r2SCAN run on B2 AuY finished: C44 = 34.80 GPa, polarization-averaged intraband plasma energy = 5.524 eV, ρ0λ averaged over transport directions = 12.27 10⁻¹⁶ Ω m², VRH Poisson's ratio = 0.346, aggregate compressional wave velocity VP = 3.664 km s⁻¹, aggregate shear-wave velocity VS = 1.776 km s⁻¹
PBEsol+D3(BJ) run on Al2BAs3 (P3m1), shear strain of +1.2% between the [1-100] and [0001] directions finished: computed lowest direct bandgap = 0.453 eV
PBEsol run on NaCl-type BaS, (001)-plane biaxial strain: +1.6% (remark: without LO-TO splitting) finished: ω_max(Γ) = 158 1/cm [measured: unstrained BaS (Fm-3m): highest zone-centre phonon = 150 cm⁻¹ (infrared reflection TO mode)]
vdW-DF-cx run on fluorite-type CoSi2 (Fm-3m), at 10 GPa finished: lowest Γ-point phonon frequency excluding acoustic modes (imaginary reported as negative) = 368.1 1/cm
PBEsol run on CdMgS2 (P3m1) finished: ΔEf = -1.02 eV per atom
CHGNet 0.3.0 (machine-learned potential) run on Be (P63/mmc) (remark: without LO-TO splitting) finished: ω_max(Γ) = 527 1/cm
PBEsol run on GaSb finished: C11 = 78.46 GPa, C12 = 36.15 GPa [measured: C11 = 90.89 GPa (zinc blende), C12 = 40.4 GPa (ZnS type, single crystal, adiabatic)]
PBEsol run on rock-salt YS (Fm-3m) finished: cell volume per atom = 20.3 Å³/atom [measured: volume = 20.65 Å³/atom (diffraction)]
PBE run on C15 LaPt2 (Fd-3m) finished: cell volume per atom = 20.2 Å³/atom [measured: volume = 19.43 Å³/atom (diffraction)]
PBE run on α-CaF2 finished: effective mass of electrons = 0.56 m0
SCAN run on SnMgO2 (P-4m2), constrained to the MgZnO2 lattice finished: DOS within ~0.2 eV of EF = 0.127 states/eV per atom
PBEsol run on CuAu-ordered Ga0.5Al0.5As (P-4m2) finished: lowest Γ-point phonon frequency excluding acoustic modes (imaginary reported as negative) = 83.36 1/cm, mean κ_lat (T = 300 K) = 36.18 W/mK, basal-plane (⊥ c) lattice thermal conductivity at T = 300 K = 38.25 W/mK, κph ∥ c at 300 K = 32.05 W/mK, Tr(κL)/3 at 300 K with zero isotopic mass variance = 36.68 W/mK [measured: Ga0.5Al0.5As (alloy, F-43m): thermal conductivity = 11 W/(m K) (alloy)]